Computed values

## Sn (space group Imma)
PET-OMat-S (machine-learned potential) results
volume per atom: 28.5 Å^3/atom
lab value: Sn (I41/amd): volume = 27.05 Å³/atom (diffraction)

## ytterbium carbide YbC6 (space group P63/mmc), -0.75% biaxial strain in the (0001) plane
r2SCAN meta-GGA results
volume per atom: 10.1 Å^3/atom